First-principles data

crystal  space group  system  functional  remark  result  observed
HfCl4  P2/c  +0.5% uniaxial strain along [001]  HSE06@PBE  -  theoretical direct band gap 5.405 eV  -
BaTiO2S  Pmm2, no. 25  -0.8% biaxial strain in the (010) plane  LDA  -  theoretical direct band gap 1.339 eV  -
C40 VSi2  P6422  -2.4% uniaxial strain along [11-20]  PBE  -  density of states within about 0.2 eV of the Fermi energy 0.592 states/eV per atom; E_strain 8.912 meV per atom; σ_uniaxial (tensile > 0) -9.337 GPa  -
Ga2SeS  R3m  -  HSE06@PBE  -  theoretical direct band gap 1.867 eV  -
Co2Cu2InAl  P-6m2, no. 187  -  PET-OMat-S (machine-learned potential)  -  average volume per atom 13.5 Å^3/atom  -
Si5C4Ge  I-4  +1% biaxial strain in the (001) plane  rev-vdW-DF2  -  average volume per atom 12.4 Å^3/atom  -
MgCd2ZnO4  P3m1  -  SevenNet-0+D3(BJ) (machine-learned potential)  -  wavenumber of the lowest-lying optical phonon at the Brillouin zone centre (negative if imaginary) 40.93 1/cm  -
InGa3Te2Se2  P3m1  -0.8% biaxial strain in the (0001) plane  SevenNet-0+D3(BJ) (machine-learned potential)  -  average volume per atom 28.0 Å^3/atom  -
Pb2SnTiO6  P4mm, no. 99  -  r2SCAN+rVV10  -  me* 0.49 m0  -
VTaO4  P-4m2  on the lattice of ScTaO4  PBE  -  average nearest-neighbor distance 1.998 angstrom; mean distance between the vanadium site and the 4 closest atoms 2.024 angstrom  -
AlGaO3  R-3, no. 148  -  HSE06  -  theoretical direct band gap 5.659 eV  AlGaO3 (alloy, R-3c): band gap 6.45 eV (film, XPS energy-loss onset)
KBaTiBiO6  F-43m  at 12 GPa  PBE+U  doubtful  hole effective mass (harmonic mean over directions) 1.205 m0  -
V2SSe2Te  P3m1, no. 156  -  r2SCAN  doubtful: it includes the strain energy of another functional's geometry  heat of formation -0.73 eV per atom  -
K2TaNbO6  Amm2, no. 38  +1.5% biaxial strain in the (001) plane  PBEsol  -  E_strain 6.996 meV per atom; average in-plane normal stress (+ tensile, − compressive) 6.098 GPa  -
InAlS3  P6_3/mmc, no. 194  +0.5% uniaxial strain along [11-20]  LDA  -  average volume per atom 20.0 Å^3/atom  -
Cs2Li4Fe2O5  P2_1/c, no. 14  -  PBE+U  -  largest on-site spin moment 3.630 Bohr magnetons  -
ZrTe2  Cmce  -  r2SCAN+D3(BJ)  -  average volume per atom 31.9 Å^3/atom  -
cubic BaZrO3  Pm-3m  +2.4% uniaxial strain along [111]  revPBE  -  average volume per atom 15.5 Å^3/atom  unstrained BaZrO3 (Pm-3m): volume 14.73 Å³/atom (diffraction)
L21 Rh2CuSn  -  +1.2% biaxial strain in the (001) plane  PBE  -  density of states within about 0.2 eV of the Fermi energy 0.397 states/eV per atom; mean Fermi velocity ⟨vF⟩ 5.089 10⁵ m/s; E_strain 2.142 meV per atom; average in-plane normal stress (+ tensile, − compressive) 2.022 GPa  -
WTaNbMo3  Cmm2  -  LDA  -  density of states within about 0.2 eV of the Fermi energy 0.511 states/eV per atom  -
WNiSi  Amm2  at 3 GPa  PBEsol  -  a 7.574 angstrom; unit-cell edge length b 4.779 angstrom; lattice parameter c 7.991 angstrom; mass density 12.43 g/cm³; average nearest-neighbor distance 2.406 angstrom; min. Ni–1NN distance 2.237 angstrom  -
PbGe5C2  P3m1  at 16 GPa  PBEsol  -  average volume per atom 15.3 Å^3/atom  -
FeCoNi2  Pmm2  +1% uniaxial strain along [001], other dimensions held  MACE-MPA-0 (machine-learned potential)  -  E_strain 1.069 meV per atom; σ_uniaxial (tensile > 0) 3.001 GPa  -
TaVS5  Pm, no. 6  at 2.5 GPa  PBEsol  -  average volume per atom 19.1 Å^3/atom  -